C4H9PO4S [Pc] by rVV10 -> cell volume per atom 10.8 A^3/atom
TaHfW2 [Fm-3m] by PET-MAD-S 1.6 (machine-learned potential) -> cell volume per atom 17.5 A^3/atom
NiAg4 [Immm] by HSE12 -> cell volume per atom 16.2 A^3/atom
MgZnCo4S8 [F-43m] by hybrid DFT (HSE06) -> cell volume per atom 16.1 A^3/atom
ReNi4 [I4/m] by HISS+SOC -> cell volume per atom 10.9 A^3/atom
C16H6S6 [C2/c], at 1.5 GPa by rVV10 -> cell volume per atom 11.7 A^3/atom [experiment: C16H6S6 (C2/c) at ambient pressure: volume 12.73 Å³/atom (160 K, diffraction)]
WAg [Pm-3m] by DFT-PBEsol -> cell volume per atom 16.0 A^3/atom
LaAu2ScO4 [C2/m] by DFT (r2SCAN) -> cell volume per atom 16.6 A^3/atom
La6TiNbBi10 [P-31m], -1% biaxial strain in the (0001) plane by DFT (r2SCAN) -> cell volume per atom 29.8 A^3/atom
B2 TiPd [Pm-3m], at 7.5 GPa by DFT-PBEsol -> cell volume per atom 14.8 A^3/atom [experiment: TiPd (Pm-3m) at ambient pressure: volume 16.08 Å³/atom (diffraction)]
ordered InAs0.25Sb0.75 [Pmm2] by PET-OMat-S (machine-learned potential) -> cell volume per atom 34.7 A^3/atom
UPt4Cd [F-43m] by MS1 (remark: not the ground state) -> cell volume per atom 17.4 A^3/atom
Co5Al6 [Immm], +1.6% uniaxial strain along [100] by DFT-PBEsol -> cell volume per atom 12.2 A^3/atom
C10H10Br2N2 [P-1], at 2 GPa by r²SCAN+D3(BJ) -> cell volume per atom 10.3 A^3/atom
BaPd2 [P6/mmm] by DFT (r2SCAN) -> cell volume per atom 26.0 A^3/atom
ordered Ge1.25Si1.75C [Pm], at 5 GPa by PET-OMAD-S (machine-learned potential) -> cell volume per atom 14.8 A^3/atom